First-principles data

crystal  symmetry  case  experimental value  functional  remark  result
Ru7Al2  P-3m1, no. 164  same cell size and shape as Fe7Al2  -  HSE03  -  mean density of states in a window of roughly ±0.2 eV centred on E_F 0.482 states/eV per atom; spin polarization near the Fermi level 9.60 %; largest on-site spin moment 1.908 μ_B
LiAgO2  C2/m, no. 12  -  -  DD-RSH-CAM  -  theoretical smallest direct gap 3.320 eV
CdZr2Al  P4/mmm, no. 123  -  -  PET-OMAD-S (machine-learned potential)  -  bulk elastic modulus 96 GPa
NaTaO2  P63/mmc, no. 194  -  -  mTASK  -  harmonic mean of the directional hole effective masses 0.692 m₀
Ir2Cu  I4/mmm, no. 139  -  -  PET-OMAD-S (machine-learned potential)  -  isotropic shear modulus μ (Hill approximation) 147.4 GPa; Young's modulus E in the Hill approximation 368.1 GPa; C11 542.6 GPa; C12 115.4 GPa; C13 150.4 GPa; C33 327.1 GPa
NaLiIn2O4  I-4, no. 82  -  -  SCAN+rVV10  -  m_e* 0.33 m₀
PtRh2  P-3m1, no. 164  same cell size and shape as PtPd2  -  PBEsol  -  room-temperature resistivity 8.5 μΩ-cm
AlPtNiZn  I-4m2  -  -  PBEsol  -  C13 169.4 GPa; C33 239.0 GPa; C44 95.34 GPa; direction-averaged ω_p 6.708 eV; ab-plane unscreened plasma frequency 5.506 eV; intraband plasma frequency ω_p (E ∥ c) 8.623 eV
GaAlN2  R-3m, no. 166  3 GPa  -  TASK  -  theoretical smallest direct gap 4.188 eV
BaSrNi2Ru2Ge4  C222, no. 21  -  -  PBEsol  -  bulk elastic modulus 75 GPa
TiPdPtAu  I-4m2, no. 119  -  -  HSE06  -  mean density of states in a window of roughly ±0.2 eV centred on E_F 0.295 states/eV per atom; mean Fermi velocity ⟨v_F⟩ 6.276 10⁵ m/s
SrGeF  R-3m  -  -  HISS  -  theoretical band-gap energy 1.41 eV
La3Zn2Sn  P4/mmm, no. 123  -  -  HSE06  -  theoretical band-gap energy 0.00 eV
Zn3SSe2  I-4m2, no. 119  -  -  r2SCAN  -  E_f -0.89 eV/atom
wolframite-type ZnWO4  -  uniaxial strain ∥ [010]: +2%  unstrained ZnWO4 (P2/c): volume 11.03 Å³/atom (diffraction)  AM05  -  volume 11.1 Å3/atom
Cd6Se3Te2S  P31m  -  -  HISS  -  bulk elastic modulus 51 GPa
Ta2V2CN  Pm, no. 6  -  -  r2SCAN  -  length of lattice vector a 4.670 Å; unit-cell parameter b 3.004 Å; c 5.200 Å; ρ_calc 11.15 g/cc; mean nearest-neighbour distance 2.072 Å; conventional unit-cell parameter β 90.10 degrees
LaIn4AgS8  R3m, no. 160  -  -  r2SCAN  -  ρ_calc 4.678 g/cc; mean nearest-neighbour distance 2.560 Å; length of lattice vector a 7.790 Å; c 19.50 Å; mean interatomic distance between lanthanum and its 4 nearest neighbouring atoms 2.826 Å; mean interatomic distance between indium and its 4 nearest neighbouring atoms 2.601 Å
Ti2Cr3Mo  R-3m, no. 166  -  -  HSE06  -  E_f 0.49 eV/atom
β-GaS  -  uniaxial strain ∥ [11-20]: +1%  unstrained GaS (β, P63/mmc): highest zone-centre phonon 360.7 cm⁻¹ (298 K, A1g mode, Raman)  r²SCAN+D3(BJ)  without LO-TO splitting  highest optical phonon frequency at Γ 365 cm⁻¹
β-SrCN2  R-3m  at 2 GPa  -  TPSS  -  m_e* 0.59 m₀
D022 VAl3  I4/mmm  -  -  PBEsol  -  volume 14.4 Å3/atom
La2PtMgN  P4/mmm, no. 123  -  -  PET-OMat-S (machine-learned potential)  -  C44 40.97 GPa; Poisson's ratio (Hill) 0.292; longitudinal wave speed c_L in a polycrystal 4.125 km s⁻¹; v_t (polycrystal) 2.235 km s⁻¹; Θ_D (elastic) 266.5 K
Rh2Fe3  I4/mmm, no. 139  -  -  PBEsol  -  E_f 0.03 eV/atom